First-principles data

We ran DFT-PBE on Ni5Ga3Ge2 (Cmcm) and found that its atomic volume is 13 Å3/atom.
We ran PET-OMAD-S (machine-learned potential) on CuHg3S4 (Pmm2) (-2% biaxial strain in the (010) plane) and found that its atomic volume is 22 Å3/atom.
We ran DFT-PBE on Pd3GaBiS2 (R-3m) (+3% biaxial strain in the (10-10) plane) and found that its atomic volume is 20 Å3/atom.
We ran DFT-PBE on GeSi2O6 (C222) (+2% uniaxial strain along [100]) and found that its atomic volume is 15 Å3/atom.
In experiments on SrI2 (Pbca), the volume is 41.18 Å³/atom (diffraction). When SrI2 (Fm-3m) is calculated with MACE-MPA-0 (machine-learned potential), the atomic volume is 43 Å3/atom.
We ran PET-OMat-S (machine-learned potential) on Cr3MnSe4 (P2/m) (+1.2% uniaxial strain along [100]) and found that its atomic volume is 19 Å3/atom.
We ran rVV10 on CoGeH3 (Cmcm) (at 4 GPa) and found that its atomic volume is 9 Å3/atom.
In the lab, AgBr (Fm-3m) shows a volume of 24.07 Å³/atom (diffraction). We ran GFN1-xTB (tight binding) on wurtzite silver(I) bromide (P63mc) and found that its atomic volume is 32 Å3/atom.
When Gd3GaSb3 (Cmce) is calculated with PBE+U, the atomic volume is 29 Å3/atom.
When CdMnS2 (R3m) is calculated with DFT (LDA) (remark: not the ground state), the atomic volume is 22 Å3/atom.
In experiments on GaAs (F-43m) at ambient pressure, the volume is 22.59 Å³/atom (diffraction). When wurtzite GaAs (P63mc) (at 2 GPa) is calculated with PET-MAD-S 1.6 (machine-learned potential), the atomic volume is 22 Å3/atom.
We ran EAM (force field) on AlTaCo6 (P4/mmm) and found that its atomic volume is 12 Å3/atom.
We ran DFT (LDA) on Mg2Al5 (C2/m) and found that its atomic volume is 17 Å3/atom.
We ran DFT-PBE on HfSnTi2O8 (P2) and found that its atomic volume is 13 Å3/atom.
When Ba2FeTaO6 (P4/mmm) is calculated with DFT-PBEsol, the atomic volume is 13 Å3/atom.
In experiments on TiN (Fm-3m) at ambient pressure, the volume is 9.51 Å³/atom (diffraction). We ran MEAM (force field) on rock-salt titanium mononitride (Fm-3m) (at 3 GPa) and found that its atomic volume is 9 Å3/atom.